Simulation summary

[r²SCAN] CrNbO4 [I4_1md, #109]: calculated minimum direct energy gap = 1.91 eV; vs experimental value: CrNbO4 (alloy, P42/mnm): band gap 2.39 eV (UV-vis diffuse reflectance)
[HSE06] SrAgSeF [P4/nmm]: calculated minimum direct energy gap = 2.02 eV, calculated density = 5.98 g/cm³, E_hull (compound itself excluded from the hull) = -9 meV per atom
[HSE06+D3] Li2ThN2 [P-3m1, #164]: calculated minimum direct energy gap = 3.46 eV, calculated density = 7.39 g/cm³, E_hull (compound itself excluded from the hull) = -91 meV per atom; vs experimental value: Li2ThN2 (P-3): density 6.95 g/cm³ (X-ray density)
[HSE06] SrLu2O4 [Cmcm, #63]: calculated minimum direct energy gap = 4.82 eV
[HSE06] Tl2Te3 [Immm, #71]: calculated minimum direct energy gap = 0.64 eV; vs experimental value: Tl2Te3 (C2/c): band gap 0.68 eV
[HSE06] Ca2PbI6 [P-31m]: calculated minimum direct energy gap = 4.04 eV
[r2SCAN+U+rVV10] TiBr2F [Immm]: calculated minimum direct energy gap = 1.68 eV
[HSE06] HgPt2I6 [P-1, #2]: calculated minimum direct energy gap = 2.13 eV
[HSE06] K2AuP [Cmcm]: calculated minimum direct energy gap = 1.49 eV, calculated E_g^SOC = 1.40 eV
[HSE06] Na2Be3H8 [C2]: calculated minimum direct energy gap = 5.95 eV
[HSE06] RbInH2 [Pnma, #62]: calculated minimum direct energy gap = 2.00 eV
[HSEsol] SrZn2As2 [I4/mmm, #139]: calculated minimum direct energy gap = 1.09 eV, calculated density = 5.75 g/cm³, E_hull (compound itself excluded from the hull) = 77 meV per atom
[HSE06] KAg2Br3 [Immm, #71]: calculated minimum direct energy gap = 3.29 eV
[HSE06] Rb2CuRhI6 [Fm-3m, #225]: calculated minimum direct energy gap = 0.39 eV
[r2SCAN+U] MgV4O5 [P3m1, #156]: calculated minimum direct energy gap = 2.41 eV
[HSE06] LaIrSe2S [Pnma, #62]: calculated minimum direct energy gap = 1.11 eV
[HSE06] NaLaO2 [I41/amd]: calculated minimum direct energy gap = 4.74 eV
[HSE06] SnBr2 [I4_1/amd, #141]: calculated minimum direct energy gap = 1.72 eV; vs experimental value: SnBr2 (Pnma): band gap 3.4 eV
[HSE06] Tl2Ag2SiS4 [Fddd, #70]: calculated minimum direct energy gap = 2.09 eV
[HSE06] RbSr2Br4Cl [I4/mcm, #140]: calculated minimum direct energy gap = 5.86 eV
[r²SCAN] Cs2HgI4 [P2_1/m, #11]: calculated minimum direct energy gap = 2.39 eV
[r2SCAN+D4] rhombohedral Sb2Te3 [R-3m]: calculated minimum direct energy gap = 0.36 eV
[GGA-PBE] brownmillerite-type Ca2MnAlO5: calculated minimum direct energy gap = 0.58 eV
[r²SCAN] Mn5As2Se2 [Cccm, #66]: calculated minimum direct energy gap = 1.31 eV
[HSE06] GaS [R3m, #160]: calculated minimum direct energy gap = 2.85 eV; vs experimental value: GaS (P63/mmc): smallest direct gap 2.79 eV (powder, diffuse reflectance)
[HSEsol] TlAlSiTe4 [P2]: calculated minimum direct energy gap = 1.14 eV, calculated density = 5.42 g/cm³, E_hull (compound itself excluded from the hull) = 91 meV per atom
[HSE06] CsAuTeS2 [C2/c, #15]: calculated minimum direct energy gap = 2.45 eV
[r2SCAN+rVV10] CuFeO(AsO4) [C2/c, #15]: calculated minimum direct energy gap = 1.40 eV
[r2SCAN+U] double perovskite Pr2CoRuO6 (remark: 4f levels left out): calculated minimum direct energy gap = 0.47 eV
[HSE06] K3AgO2 [R-3c, #167]: calculated minimum direct energy gap = 3.57 eV
[r2SCAN+rVV10] Tl2PdI4 [P2_1/c, #14]: calculated minimum direct energy gap = 1.12 eV
[HSE06] KGaB2O5 [C2]: calculated minimum direct energy gap = 6.29 eV, calculated density = 2.70 g/cm³, E_hull (compound itself excluded from the hull) = 18 meV per atom